We ran MACE-MPA-0 (machine-learned potential) on the (11-20) surface of HfZrCSb (space group P-3m1) (8.5 Å film) and found that its γ$_{surf}$ is 1.67 J/m2.
We ran PBEsol+DMFT on Y$_{2}$OsNiGe$_{4}$ (space group Pm) and found that its largest paramagnetic-state d-shell local moment at long times is 0.038 μ_B, its largest instantaneous d-shell magnetic moment is 0.983 μ_B and its mass enhancement factor is 1.039.
We ran HSE06 on Lu$_{5}$Ir$_{2}$ (0 0 1) (space group C2/c) (7.0 Å slab) and found that its WF is 3.19 eV.
When undoped MgTe (F-43m) is measured, the band gap is 3.6 eV. When As substituting for Te in MgTe (space group Imm2) (under +0.5% of biaxial strain in the (110) plane, 1 in 16) is calculated with SCAN, the calculated widest band gap in the vicinity of the Fermi level is 2.364 eV and the calculated energy of the lowest unoccupied state relative to the highest occupied state is 0.364 eV.
When double perovskite Sr$_{2}$IrCuO$_{6}$ (1 0 0) (10.6 Å slab) is calculated with r2SCAN (remark: not the ground state; doubtful), the density of states within about 0.2 eV of the Fermi energy is 0.300 states/eV per atom and the degree of spin polarisation around E$_{F}$ is 29.28 %.
We ran WC on La$_{2}$AgCu (space group Pmc2$_{1}$) (remark: doubtful: it includes the strain energy of another functional's geometry) and found that its ΔE$_{f}$ is -0.13 eV per atom.
We ran PET-OMat-S (machine-learned potential) on Cs substituting for Rb (5-fold site) in Rb2SiS3 (space group C2/m) (1 in 12) and found that its energy of substitution is -0.09 eV.
We ran HSE06 on Hf$_\text{Y}$ in Y$_{2}$Pt$_{3}$CuGa$_{4}$ (space group C222) (substitution level 1/6) and found that its energy of substitution is 1.52 eV.
When Mg$_{2}$CoBr$_{6}$ (space group P$\bar{3}$1m) is calculated with r2SCAN+rVV10 (remark: doubtful), the average electron effective mass is 4.53 mₑ.
We ran HSE06 on Sn$_{2}$Te$_{5}$ (1 0 0) (space group C2/m) (11.7 Å slab) and found that its γ$_{surf}$ is 0.05 J/m2.
When Mn substituting for Cu in CuAsSe2 (space group Pnma) (25% Mn) is calculated with HSE06+D3(BJ) (remark: doubtful: the moment doesn't fit the electron count, so bands are partly filled on this k-mesh), the calculated widest band gap in the vicinity of the Fermi level is 0.221 eV, the calculated energy of the lowest unoccupied state relative to the highest occupied state is 0.000 eV, the total spin magnetic moment of the cell is 5 μ_B and the largest local magnetic moment (spin contribution) is 4.466 μ_B.
When Co$_{2}$Ni$_{5}$Pt$_{3}$Cu$_{6}$ (space group P1) is calculated with MACE-MPA-0 (machine-learned potential), the bulk modulus is 175 GPa.
We ran PBEsol on Cs2WOBrCl4 (space group I4mm) and found that its alloy formation enthalpy from the I4mm parent compounds Cs$_{2}$WOBr$_{5}$ and Cs$_{2}$WOCl$_{5}$ is 3.726 meV/atom.
We ran HSE06 on anti-Ruddlesden-Popper Na$_{4}$OI$_{2}$ (1 0 0) (9.3 Å slab) and found that its γ$_{surf}$ is 0.25 J/m2.
When Bi substituting for Sb (site 2 of 4) in CdAl4Sb4S (space group Cm) (1 in 12) is calculated with r2SCAN, the energy of substitution is 0.55 eV.
When CoCu2Al2 (space group I4/mmm) is calculated with LDA, the total magnetic moment per atom is 0.28 μB per atom.
We ran PET-OMAD-S (machine-learned potential) on Zr$_{2}$AlN (space group R$\bar{3}$m) and found that its V/N is 16.1 Å3/atom.
We ran r2SCAN on Li$_\text{Si}$ in Hf$_{5}$Si$_{3}$ (space group P6$_{3}$/mcm) (substitution level 1/12) and found that its lattice parameter a is 7.863 Å, its unit-cell parameter c is 5.507 Å, its mean dopant–neighbour distance over the 11 closest atoms is 2.895 Å and its change in cell volume per atom is 0.450 %.
We ran HSE06 on a neutral titanium vacancy in cubic Sr₂TiAlO₆ (strontium titanium aluminum oxide) (space group Fm-3m) (40-atom cell) and found that its density of states within about 0.4 eV of the Fermi energy is 0.559 states/eV per atom.
When B$_\text{N}$ (next to 3 Mo and 3 Ru) in TiMo$_{2}$RuN$_{4}$ (space group P$\bar{3}$m1) (substitution level 1/16) is calculated with r2SCAN+rVV10, the density of states within about 0.4 eV of the Fermi energy is 0.542 states/eV per atom.
When CoGa$_{2}$Al$_{6}$ (0 0 1) (space group Immm) (6.2 Å slab) is calculated with HSE06 (remark: doubtful: it includes the strain energy of another functional's geometry), the γ$_{surf}$ is 0.96 J/m2.
When InGaB$_{2}$As$_{4}$ (space group P1) is calculated with HSE06, the calculated smallest direct gap is 0.819 eV.
When ordered SrSe$_{0.8}$Te$_{0.2}$ (1 0 0) (space group I4/m) (14.9 Å slab) is calculated with PBEsol+D3(BJ), the electron affinity is 1.96 eV.
We ran HSE06 on RuPt$_{2}$ (0 0 1) (space group I4/mmm) (5.8 Å slab) and found that its WF is 5.44 eV.